Calculated properties

Formula & Symmetry & Case & Theory & Remark & Result & measured \\
\hline
tetragonal Fe$_{2}$Co(110) & I4/mmm & 9.9-Å-thick slab & EAM (force field) & - & surface formation energy 1.67 J/m^2 & - \\
tetragonal La$_{2}$NBi(100) & P4/nmm & 9.5-Å-thick slab & HSE06 & doubtful: it includes the strain energy of another functional's geometry & surface formation energy 0.80 J/m^2 & - \\
hexagonal CoNiGe(10$\bar{1}$0) & P$\bar{6}$2m & 22.8-Å-thick slab & r2SCAN & - & DOS near E$_{F}$ (about ±0.2 eV) 0.663 states/eV per atom; spin polarization around the Fermi energy -42.63 %; highest spin magnetic moment among all atomic sites 1.697 μ_B & - \\
epsilon-titanium(II) oxide & - & zinc dopant on a titanium site (Zn$_{Ti}$) (6-fold site), 1 out of 18 & r2SCAN+D3(BJ) & - & DOS near E$_{F}$ (about ±0.4 eV) 0.181 states/eV per atom & - \\
triclinic MgCd$_{3}$Hg$_{2}$Te$_{6}$ & P1 & indium dopant on a mercury site (In$_{Hg}$) (site 1 of 2), 1 out of 4 & PBEsol & - & energy of substitution 0.26 eV & - \\
A15 Cr$_{3}$Pt & - & - & r2SCAN & - & unit-cell parameter a 4.636 Å & a = 4.706 Å (A15) \\
tetragonal WPt$_{4}$Cu$_{3}$(100) & I4/mmm & 3.9-Å-thick slab & HSE06 & - & DOS near E$_{F}$ (about ±0.2 eV) 0.532 states/eV per atom & - \\
L12 TiIr3 & Pm-3m & Fe substituting for Ir, 1 in 24 & HSEsol & - & DOS near E$_{F}$ (about ±0.4 eV) 0.472 states/eV per atom; spin polarization around the Fermi energy 0.18 %; total magnetization of the cell 3.092 μ_B; highest spin magnetic moment among all atomic sites 3.407 μ_B & - \\
InHBr & C2/m & (001) surface, 4.5 Å film & HSE03 & - & calculated direct band gap 3.522 eV & - \\
monoclinic Ta$_{2}$Nb$_{2}$Cr$_{6}$CoNi & P2/m & - & PBEsol & - & mean interatomic distance between nickel and its 6 nearest neighbouring atoms 2.468 Å & - \\
monoclinic Sn$_{2}$SiTe$_{2}$SeS & Cm & - & HSE06 & - & density 4.186 g/cc; avg. NN distance r$_{NN}$ 2.406 Å; unit-cell parameter a 10.75 Å; unit-cell edge length b 8.208 Å; c 6.279 Å; β (conventional cell) 115.2 degrees & - \\
monoclinic La$_{8}$Al$_{2}$Ge(001) & C2/m & 20.1-Å-thick slab & LDA & doubtful: it includes the strain energy of another functional's geometry & surface formation energy 1.01 J/m^2 & - \\
monoclinic Ag$_{2}$HgSiSe$_{3}$Te(010) & Cm & 8.3-Å-thick slab & mBEEF & doubtful: it includes the strain energy of another functional's geometry & surface formation energy 0.16 J/m^2 & - \\
trigonal TiMoSi$_{3}$C$_{5}$ & P3m1 & bismuth dopant on a titanium site (Bi$_{Ti}$), 1 out of 4 & HSE06 & - & DOS near E$_{F}$ (about ±0.4 eV) 0.168 states/eV per atom & - \\
beta-vanadia & - & selenium dopant on a vanadium site (Se$_{V}$) (4-fold site), 1 out of 8 & HSE06+D3(BJ) & - & calculated widest DOS gap near the Fermi level E$_{F}$ 1.367 eV; calculated highest occupied to lowest unoccupied eigenvalue gap 1.222 eV; total magnetization of the cell 1 μ_B; highest spin magnetic moment among all atomic sites 0.136 μ_B & undoped V2O5 (layered bulk V2O5, Pmmn): optical gap 2.35 eV (optical measurement from earlier literature) \\
ordered Mg$_{0.5}$Zn$_{0.5}$Sn$_{2}$O$_{3}$ & - & neutral tin vacancy (V$_{Sn}$) (site 1 of 4) in a sheet, 36-atom supercell & HSE06 & doubtful & ionization potential (IP) 5.55 eV & - \\
rhombohedral Mo$_{3}$S$_{3}$Br & R$\bar{3}$ & neutral molybdenum-on-bromine antisite (Mo$_{Br}$), 28-atom supercell & r2SCAN & - & average outward breathing displacement of the defect's nearest neighbours -0.025 Å; maximum displacement of a host atom from its unrelaxed position 0.119 Å & - \\
Ga7N2P3As2 & P1 & neutral N interstitial, 28-atom cell & PBEsol0 & - & calculated widest DOS gap near the Fermi level E$_{F}$ 1.134 eV; calculated highest occupied to lowest unoccupied eigenvalue gap 1.134 eV; total magnetization of the cell 1 μ_B; highest spin magnetic moment among all atomic sites 0.160 μ_B & - \\
monoclinic Pt$_{2}$Ni$_{5}$Al$_{7}$ & P2/m & - & TPSS & doubtful: it includes the strain energy of another functional's geometry & ΔE$_{f}$ -0.74 eV per atom & - \\
rhombohedral Rb$_{2}$MnHgCl$_{6}$ & R$\bar{3}$ & neutral rubidium vacancy (V$_{Rb}$), 30-atom supercell & PBEsol+DMFT & not the ground state & highest long-lived on-site d-electron moment in the paramagnetic (PM) phase 4.777 μ_B; largest instantaneous d-shell moment m$_{inst}$ 4.801 μ_B & - \\
thortveitite-type dicalcium diarsenate & - & sulfur dopant on an oxygen site (S$_{O}$) (site 1 of 3), 1 out of 21 & rMS-RPBEl & doubtful: it includes the strain energy of another functional's geometry & energy of substitution 3.14 eV & - \\
tetragonal Pt$_{3}$Au(110) & P4/mmm & 5.9-Å-thick slab & HSE06 & doubtful: it includes the strain energy of another functional's geometry & surface formation energy 1.71 J/m^2 & - \\
orthorhombic Mg$_{4}$La$_{2}$PdAu & Amm2 & neutral lanthanum-on-magnesium antisite (La$_{Mg}$) (next to 1 Au, 5 La, 4 Mg and 2 Pd), 32-atom supercell & HSE06 & - & DOS near E$_{F}$ (about ±0.4 eV) 0.529 states/eV per atom & - \\
rhombohedral Y$_{8}$C$_{3}$NS$_{4}$ & R$\bar{3}$m & neutral carbon vacancy (V$_{C}$), 32-atom supercell & HSE06 & - & DOS near E$_{F}$ (about ±0.4 eV) 0.222 states/eV per atom & - \\